Ag3AlGa2O6 in C2/m, monoclinic, +2% [001] uniaxial strain | PBEsol | lowest optical phonon at the zone centre (negative if imaginary): 86.46 cm⁻¹
NbCoAg in P6_3/mmc, hexagonal | MACE-MPA-0 (machine-learned potential) | volume: 15.3 Å³/atom
Zr2AlC MAX phase | LDA | volume: 16.7 Å³/atom
SrCaO2 in I4_1/amd, tetragonal, -1.5% [110] uniaxial strain | PBEsol | lowest optical phonon at the zone centre (negative if imaginary): 137.9 cm⁻¹ | mean electronic relative permittivity: 3.874 | long-wavelength refractive index (mean over directions): 1.968
TiWPt6 in P-6m2, hexagonal | r2SCAN | phonon-limited resistivity at 300 K: 35.3 μΩ cm
Pd3TeS3Se2 in P3m1, trigonal | r2SCAN+D3(BJ) | density of states within about 0.2 eV of the Fermi level: 0.368 states/eV per atom
ScRuZn2 in I4/mmm, tetragonal, cell parameters taken from YRuZn2 | r2SCAN | resistivity times mean free path, ρλ (in the basal plane): 11.38 10⁻¹⁶ Ω m² | resistivity times mean free path, ρλ (along c): 17.49 10⁻¹⁶ Ω m²
AuPd2In in P4/mmm, tetragonal | PET-MAD-S 1.6 (machine-learned potential) (remark: without LO-TO splitting) | highest zone-center phonon frequency: 174 cm-1
Ba3Sr3As2PBr3 in Cm | HSE06 (remark: doubtful: it includes the strain energy of another functional's geometry) | energy of mixing from BaSrPBr and BaSrAsBr in the R3m structure: 0.535 meV/atom
CGe2Si5 in I-42m, tetragonal | GFN1-xTB (tight binding) (remark: without LO-TO splitting) | highest zone-center phonon frequency: 515 cm-1
AgVGe in P4/nmm | r2SCAN+D3(BJ)-ATM | density of states within about 0.2 eV of the Fermi level: 0.820 states/eV per atom
Mg3ZnY2Si4 in Fmmm | HSE06 | transverse speed of sound in a polycrystal: 3.504 km/s | elastic Debye temperature: 431.2 K
Na5CuSb2 in R-3m, rhombohedral | PBEsol | bulk modulus: 24 GPa
Y6In2GaP3 in C2/m, monoclinic, +1% (010) biaxial strain | r2SCAN | calculated band gap: 0.00 eV
Co7Al in Fm-3m, cubic, -0.75% [001] uniaxial strain | r2SCAN | net magnetic moment: 1.46 μB/atom
wurtzite ZnO in P63mc, -1% biaxial strain in the (10-10) plane | HSE06 | volume: 11.8 Å³/atom; vs experiment: unstrained ZnO (P63mc): volume = 11.90 Å³/atom (293 K, diffraction)
ZnN6 in C2, +1% uniaxial strain along [100] | vdW-DF-cx | calculated smallest direct gap: 3.614 eV
Cd4Zn2Se5Te in Cm, monoclinic | r2SCAN-L | hole mass (harmonic mean over directions): 0.269 m_e
CaAgP in P63/mmc | r2SCAN (remark: without LO-TO splitting) | highest zone-center phonon frequency: 265 cm-1
Nd2BiO2 in I4/mmm, tetragonal | HSE06 | net magnetic moment: 1.26 μB/atom
ScInGa2N4 in R-3m, rhombohedral, -1.2% (0001) biaxial strain | PBEsol | volume: 10.4 Å³/atom
rock-salt PbSe in Fm-3m, cubic, -3.6% strain along the [111] axis, no transverse cell relaxation | r2SCAN | lowest optical phonon at the zone centre (negative if imaginary): 45.98 cm⁻¹
SrOF in C2/m, monoclinic | r2SCAN | static dielectric constant: 7.3
CuAl4Si in R-3m, rhombohedral | PBEsol (remark: without LO-TO splitting) | highest zone-center phonon frequency: 320 cm-1
MgZn3Sn4As8 in P1, triclinic | PET-OMat-S (machine-learned potential) | bulk modulus: 49 GPa
YAl3C3 in P63/mmc | r2SCAN0 | calculated band gap: 1.46 eV
B3P2Sb in P3m1, trigonal, -1.5% (0001) biaxial strain | WC (remark: doubtful: the gap is so narrow that the bands may be crossed or inverted) | calculated smallest direct gap: 1.784 eV
Ba4MnZn3Ge4 in I-42m | PBEsol (remark: without LO-TO splitting) | highest zone-center phonon frequency: 196 cm-1
In2GaAlAs4 in P-4m2, tetragonal, cell parameters taken from In2GaAlSb4 | r2SCAN0 | calculated band gap: 0.66 eV
RhTeS2 in C2/m, monoclinic | LDA | volume: 20.2 Å³/atom
SnTaNbO6 in Cm | LDA (remark: doubtful: it includes the strain energy of another functional's geometry) | formation energy: -2.66 eV/atom
Al2Cu2S2TeSe in Cm | PBEsol | elastic Debye temperature: 280.0 K